Computed values

ordered Sn0.5Ge2.5C (R3m) | DFT-PBEsol (remark: without LO-TO splitting) | highest phonon wavenumber at q = 0 (without LO–TO splitting) 878 cm-1
Hf2ZnN (R-3m), +2.4% biaxial strain in the (0001) plane, other dimensions held | DFT-PBEsol (remark: without LO-TO splitting) | highest phonon wavenumber at q = 0 (without LO–TO splitting) 511 cm-1
SrSnF6 (Fm-3m) | DFT-r2SCAN (remark: without LO-TO splitting) | highest phonon wavenumber at q = 0 (without LO–TO splitting) 615 cm-1
InGa2P3 (P63mc) | DFT-r2SCAN (remark: without LO-TO splitting) | highest phonon wavenumber at q = 0 (without LO–TO splitting) 386 cm-1
NbV2S6 (R-3) | rVV10 (remark: without LO-TO splitting) | highest phonon wavenumber at q = 0 (without LO–TO splitting) 379 cm-1
ordered AgAlSeTe0.5S0.5 (P1), at 6 GPa | DFT-PBEsol (remark: without LO-TO splitting) | highest phonon wavenumber at q = 0 (without LO–TO splitting) 451 cm-1
Cs2GeP2 (Ibam), -2.4% biaxial strain in the (100) plane | DFT-r2SCAN (remark: without LO-TO splitting) | highest phonon wavenumber at q = 0 (without LO–TO splitting) 369 cm-1
Nb2Pd (Fmmm) | DFT-HSE06 (remark: doubtful: differences from other cells or methods may come from unequal k-meshes, smearings or other settings; without LO-TO splitting) | highest phonon wavenumber at q = 0 (without LO–TO splitting) 231 cm-1
ordered Ga0.5Al0.5BP2 (Pm), -2.4% biaxial strain in the (100) plane, other dimensions held | DFT-HSE06 (remark: without LO-TO splitting) | highest phonon wavenumber at q = 0 (without LO–TO splitting) 777 cm-1
Cd3SSe2 (P3m1) | DFT-r2SCAN (remark: without LO-TO splitting) | highest phonon wavenumber at q = 0 (without LO–TO splitting) 288 cm-1
ScPdAs (F-43m) | SevenNet-l3i5+D3(BJ) (machine-learned potential) (remark: without LO-TO splitting) | highest phonon wavenumber at q = 0 (without LO–TO splitting) 235 cm-1
MgCdTe2 (P-4m2), at 1.5 GPa | DFT-PBEsol (remark: without LO-TO splitting) | highest phonon wavenumber at q = 0 (without LO–TO splitting) 267 cm-1
FeAsSe (P21/c) | DFT-PBEsol (remark: without LO-TO splitting) | highest phonon wavenumber at q = 0 (without LO–TO splitting) 354 cm-1
HfO2 (Pca21), -3% uniaxial strain along [010] | DFT-r2SCAN (remark: without LO-TO splitting) | highest phonon wavenumber at q = 0 (without LO–TO splitting) 777 cm-1; vs measured: unstrained HfO2 (P21/c): highest zone-centre phonon = 773 cm⁻¹ (Raman scattering)
Si2CSn (Fmm2) | DFT-PBEsol (remark: without LO-TO splitting) | highest phonon wavenumber at q = 0 (without LO–TO splitting) 685 cm-1
LaScCu2O2Te2 (P4mm), on the lattice of YScCu2O2Te2 | DFT-r2SCAN (remark: without LO-TO splitting) | highest phonon wavenumber at q = 0 (without LO–TO splitting) 483 cm-1
Mg2CdHgTe4 (P3m1), +1% biaxial strain in the (0001) plane | DFT-PBEsol (remark: without LO-TO splitting) | highest phonon wavenumber at q = 0 (without LO–TO splitting) 258 cm-1
Pt2CuAl (Fm-3m) | EAM (force field) (remark: without LO-TO splitting) | highest phonon wavenumber at q = 0 (without LO–TO splitting) 249 cm-1
ordered La3As1.5P0.5 (Cm), +1.5% uniaxial strain along [100] | SevenNet-0 (machine-learned potential) (remark: without LO-TO splitting) | highest phonon wavenumber at q = 0 (without LO–TO splitting) 222 cm-1
Lu6Pb3O2 (I4/mmm) | DFT-HSE06 (remark: without LO-TO splitting) | highest phonon wavenumber at q = 0 (without LO–TO splitting) 350 cm-1
Cd2PCl2 (C2/m) | DFT-r2SCAN (remark: without LO-TO splitting) | highest phonon wavenumber at q = 0 (without LO–TO splitting) 465 cm-1
AgSbO3 (C2/m) | DFT-PBEsol (remark: without LO-TO splitting) | highest phonon wavenumber at q = 0 (without LO–TO splitting) 628 cm-1
La6Cu3Ni (Amm2), +1% uniaxial strain along [010], other dimensions held | DFT-r2SCAN (remark: without LO-TO splitting) | highest phonon wavenumber at q = 0 (without LO–TO splitting) 118 cm-1
Cu2SiCl6 (R3) | HSE06+D3(BJ) (remark: without LO-TO splitting) | highest phonon wavenumber at q = 0 (without LO–TO splitting) 419 cm-1